First-principles data

Q: What does DFT (PBEsol) give for yttrium orthoniobate (YNbO$_{4}$) [Cmmm, no. 65]?
A: The mean atomic volume is 13.1 Å3/atom.
Experimentally, YNbO4 (C2/c) has a volume of 12.36 Å³/atom (diffraction).

Q: What does DFT-LDA give for In$_{2}$Al$_{5}$ [C2/m, no. 12] (under biaxial strain of +0.5% in the (100) plane)?
A: The mean atomic volume is 18.9 Å3/atom.

Task: estimate the r2SCAN+D4 result for ordered HgSe$_{0.25}$Te$_{0.75}$ [R3m, no. 160].
Answer: mean atomic volume 33.6 Å3/atom

Task: estimate the DFT (PBEsol) result for InGa$_{2}$As$_{3}$ [Imm2, no. 44] (+4.5% uniaxial deformation along [001]).
Answer: mean atomic volume 25.2 Å3/atom

Task: estimate the DFT (PBEsol) result for PbFe$_{2}$SnO$_{6}$ [P4/mmm, no. 123] (P = 6 GPa).
Answer: mean atomic volume 10.6 Å3/atom

Task: estimate the DFT (PBE) result for SrCo9Pb2 [P4/mbm].
Answer: mean atomic volume 14.8 Å3/atom

Q: What does PBE+D3(BJ) give for CuAu-ordered Ga$_{0.5}$Al$_{0.5}$N (under biaxial strain of +1.5% in the (110) plane)?
A: The mean atomic volume is 11.4 Å3/atom.

Q: What does DFT (PBE) give for Ti$_{2}$CSn MAX phase?
A: The mean atomic volume is 15.1 Å3/atom.

Task: estimate the DFT (PBE) result for ordered In$_{0.5}$Ga$_{0.25}$Al$_{0.25}$Sb [Fmm2, no. 42] (under biaxial strain of +1.5% in the (001) plane).
Answer: mean atomic volume 33.7 Å3/atom

Q: What does SevenNet-l3i5 (machine-learned potential) give for Ta3NbRu4 [I4/mmm]?
A: The mean atomic volume is 16.1 Å3/atom.

Task: estimate the r2SCAN meta-GGA result for CsCu$_{4}$S$_{3}$ [P4/mmm, no. 123].
Answer: mean atomic volume 18.9 Å3/atom

Task: estimate the r2SCAN meta-GGA result for ordered In$_{0.5}$Al$_{0.25}$Ga$_{0.25}$P$_{0.75}$As$_{0.25}$ [Pmm2, no. 25].
Answer: mean atomic volume 23.5 Å3/atom

Q: What does DFT (PBE) give for SrPbTi$_{2}$O$_{6}$ [I-42m, no. 121]?
A: The mean atomic volume is 12.3 Å3/atom.

Task: estimate the DFT (PBE) result for AgHgIn$_{6}$ [P-6m2, no. 187].
Answer: mean atomic volume 25.5 Å3/atom

Task: estimate the DFT (PBEsol) result for MnHg$_{3}$ [P4/mmm, no. 123].
Answer: mean atomic volume 19.6 Å3/atom

Task: estimate the DFT (PBEsol) result for CaSnS$_{3}$ [P4mm, no. 99].
Answer: mean atomic volume 25.8 Å3/atom

Q: What does DFT (PBEsol) give for AuCuSn$_{2}$ [P-3m1, no. 164] (under biaxial strain of -1.5% in the (0001) plane)?
A: The mean atomic volume is 20.0 Å3/atom.

Task: estimate the DFT (PBEsol) result for AuInSe$_{2}$ [P3m1, no. 156].
Answer: mean atomic volume 27.5 Å3/atom

Q: What does PW91 give for ordered TiPtGe$_{0.5}$Si$_{0.5}$ [P-4m2, no. 115] (under biaxial strain of -0.75% in the (001) plane)?
A: The mean atomic volume is 17.5 Å3/atom.

Q: What does r2SCAN meta-GGA give for Ti2PdSi3 [C222]?
A: The mean atomic volume is 14.5 Å3/atom.

Q: What does DFT (PBEsol) give for ordered AlP$_{0.5}$As$_{0.5}$ [R3m, no. 160] (-1.5% uniaxial deformation along [1-100])?
A: The mean atomic volume is 21.5 Å3/atom.

Task: estimate the DFT (PBEsol) result for Zr$_{3}$SiO$_{8}$ [Cmmm, no. 65].
Answer: mean atomic volume 11.4 Å3/atom

Q: What does DFT (PBE) give for FeCoNi$_{2}$B$_{4}$ [Pmm2, no. 25] (Pmm2-ordered, unlike-pair fraction 20%)?
A: The mean atomic volume is 8.0 Å3/atom.

Task: estimate the MACE-MPA-0 (machine-learned potential) result for GaYSb$_{2}$ [P3m1, no. 156].
Answer: mean atomic volume 35.4 Å3/atom